When LiMg5Sn5VN12 (Pc) is calculated with DFT (r2SCAN), the average volume per atom is 13 Å³ per atom. We ran r2SCAN+rVV10 on Cs3TlI4 (Im-3m) and found that its formation enthalpy is -1.5 eV/atom. We ran DD-r2SCANH with spin-orbit coupling on In4Se3S (P63mc) and found that its DD-r2SCANH minimum direct gap minus fundamental gap is 0.00 eV. When Mg4Zr13O30 (P-1, No. 2) is calculated with DFT (r2SCAN), the r2SCAN electronic dielectric constant is 4.47. We ran r2SCAN+rVV10 on K3BaBi4O12 (Im-3m) and found that its resistivity–MFP product is 55.9 10⁻¹⁶ Ω m², its product of bulk resistivity and mean free path along the most favourable axis is 55.9 10⁻¹⁶ Ω m², its ρλ along the worst axis is 55.9 10⁻¹⁶ Ω m² and its majority-minus-minority spin polarisation of the current is 0.00 %. When ScOs2Ga (Fm-3m, No. 225) is calculated with r2SCAN, from the optical spectrum, the Drude plasma frequency is 5.94 eV. We ran DFT (r2SCAN) on TiCoB (Cmcm) and found that its formation enthalpy is -0.7 eV/atom. When Cs3Al3OSe4S (P-1, No. 2) is calculated with DFT (r2SCAN), the LTC in the direction of easiest heat flow at 300 K from the phonon Boltzmann equation at the r2SCAN level is 1.26 W/(m K). We ran DFT (r2SCAN) on In3O (P-3m1) and found that its formation enthalpy is -0.7 eV/atom. We ran derived from AMSET without the carriers' screening of phonons (r2SCAN's bands fitted to HSE06's, with spin-orbit coupling), and from the phonons' Boltzmann equation (r2SCAN+rVV10) on HgIn2Te4 (P-42c) (temperature: 300) and found that its dimensionless figure of merit at 600 K, optimized over hole concentration, with the phonon thermal conductivity scaled from 300 K is 0.76. We ran DFT (r2SCAN) on Y5RhAu9 (I4mm, No. 107) and found that its bulk resistivity at room temperature is 27 μΩ-cm. We ran r2SCAN+rVV10 on MgHgCd (I4mm, No. 107) and found that its average volume per atom is 21 Å³ per atom. We ran r2SCAN+rVV10 on CdSn2O5 (Cmcm, No. 63) and found that its G is 43 GPa and its Young's modulus E is 118 GPa. We ran derived from AMSET without the carriers' screening of phonons (r2SCAN's bands fitted to HSE06's, with spin-orbit coupling), and from the phonons' Boltzmann equation (r2SCAN) on kesterite Ag2ZnGeSe4 (temperature: 300) and found that its maximum n-type thermoelectric figure of merit at 600 K (κ_L scaled from 300 K) is 0.71. We ran r2SCAN+rVV10 on ZnSiAs2 (P-42c, No. 112) (temperature: 300) and found that its lattice thermal conductivity along [001] at 300 K obtained by solving the BTE with r2SCAN force constants is 21.17 W/(m K). In the lab, ZnSiAs2 (I-42d) shows a thermal conductivity of 14 W/(m K) (300 K). We ran DFT (r2SCAN) on BaMgZnSb2 (P3m1) and found that its average volume per atom is 31 Å³ per atom. We ran r2SCAN+rVV10 on the PaTe5 (041) surface (Cmcm, No. 63) and found that its E_vac − E_F is 4.8 eV. When BN (F-43m) is calculated with DFT (r2SCAN), the magnetic moment per atom is 0.0 μB per atom. When Bi2Ge2Te5 (P-3m1) is calculated with DFT (r2SCAN), the G is 13 GPa and the Young's modulus E is 32 GPa. We ran DFT (r2SCAN) on Ca2HfZrS6 (P21/c, No. 14) and found that its G is 43 GPa and its Young's modulus E is 108 GPa. When CdGe2O2N2 (R-3m, No. 166) is calculated with HSE06+D3, the average volume per atom is 12 Å³ per atom. We ran r2SCAN, for the best-conducting or the mean polarisation on LiMgO (P-3m1, No. 164) and found that its energy of the lowest-lying plasmon mode for the most conducting or the mean polarization is 2.87 eV. When CuCdMnPtO6 (Pmma, No. 51) is calculated with r2SCAN+rVV10, from the elastic constants, the v_L (polycrystal) is 6.11 km/s, the S-wave velocity V_S of the polycrystalline aggregate is 2.95 km/s and the elastic Debye temperature is 439 K. We ran DFT (r2SCAN) on Ca3Ti2O7 (Cmc21, No. 36) and found that its static relative permittivity is 68. As measured, it has a static permittivity of 46 (ceramic, at microwave frequency).